Task: estimate the PET-MAD-S 1.6 (machine-learned potential) result for LaPd2B2C (I4/mmm).
Answer: mean atomic volume 13.4 Å³/atom

Task: estimate the BLYP result for Mg3SeO2 (Cmc2_1).
Answer: average electron effective mass 0.23 m_0

Task: estimate the PBEsol on HSE06 bands+SOC result for SiC (P4_2/mnm) (remark: doubtful).
Answer: μ_h (300 K, perpendicular to the strained plane) 127.4 cm²/Vs
As measured, SiC (4-layer polytype, P63mc) has a hole mobility of 120 cm²/(V s) (300 K, handbook's upper value for pure samples).

Task: estimate the PBEsol result for Mg2Hg2ZnSe5 (R3m) (remark: doubtful: the gap is so narrow that the bands may be inverted).
Answer: average electron effective mass 0.04 m_0

Q: What does r2SCAN give for Li2HfZn3 (P4/mmm)?
A: The lowest zone-centre optic mode frequency (negative when imaginary) is 78.04 cm⁻¹.

Q: What does LDA give for Zr5Ru (Cmmm) (remark: doubtful: it includes the strain energy of another functional's geometry)?
A: The formation energy from the elements is -0.16 eV/atom.

Q: What does TASK give for AuGaS2 (I-42m)?
A: The m_h* (harmonic average over directions) is 0.663 m_0.

Q: What does PBEsol give for HfTaCu (P4/nmm)?
A: The electronic density of states near the Fermi level (within about 0.2 eV) is 0.808 states/eV per atom, the Hill shear modulus is 63.64 GPa, the Young's modulus (Voigt–Reuss–Hill average) is 168.3 GPa, the C11 is 214.6 GPa, the C12 is 121.1 GPa and the C13 is 128.8 GPa.